Formula & Symmetry & System & Method & Remark & Result & expt. \\
\hline
Pt3Se4TeS & Cm & - & optB88-vdW & - & energy of formation -0.38 eV/atom & - \\
fergusonite lanthanum orthoniobate & C2/c, No. 15 & +2.4% equibiaxial strain in (001), other strain components zero & DFT-PBEsol & - & theoretical smallest direct gap 3.836 eV & unstrained LaNbO4 (monoclinic fergusonite, C2/c): band gap 4.35 eV (powder, UV-vis diffuse reflectance) \\
LiSb3O4Cl2 & Amm2, No. 38 & - & DFT-HSE06 & - & theoretical band gap 2.81 eV & - \\
CaPdAlSi2 & I-4m2 & +1.2% biaxial strain in the (100) plane & DFT-r2SCAN & without LO-TO splitting & top optical phonon 421 cm-1 & - \\
NaAgSe & F-43m, No. 216 & - & PET-OMAD-S+D3(BJ) (machine-learned potential) & - & shear modulus (Hill average) 19.18 GPa; Young's modulus (Hill average) 51.20 GPa; elastic constant C11 72.87 GPa; elastic constant C12 40.91 GPa; elastic constant C44 21.67 GPa; Poisson's ratio (Hill average) 0.335 & - \\
Na2BaSnO4 & I-42m & - & DFT (LDA) & - & mean electron mass 0.37 m_e & - \\
ZrRu2Sn & Fm-3m & - & DFT-PBEsol & - & volume 16.4 Å³/atom & - \\
SnHgS2 & P-3m1, No. 164 & - & PET-MAD-S 1.6 (machine-learned potential) & - & energy of formation -0.37 eV/atom & - \\
YbLu3Co8 & P-4m2, No. 115 & - & HISS & - & net moment 0.88 μB/atom & - \\
MoIr5 & Cmmm, No. 65 & at 4 GPa & DFT-PBEsol & - & volume 14.0 Å³/atom & - \\
VAl & Cmmm, No. 65 & - & DFT-PBEsol & - & electron-phonon coupling constant λ 0.266; electrons' mean free path at 300 K 8.981 nm & - \\
MgYPdAu & F-43m, No. 216 & - & SG4 & - & energy of formation -0.74 eV/atom & - \\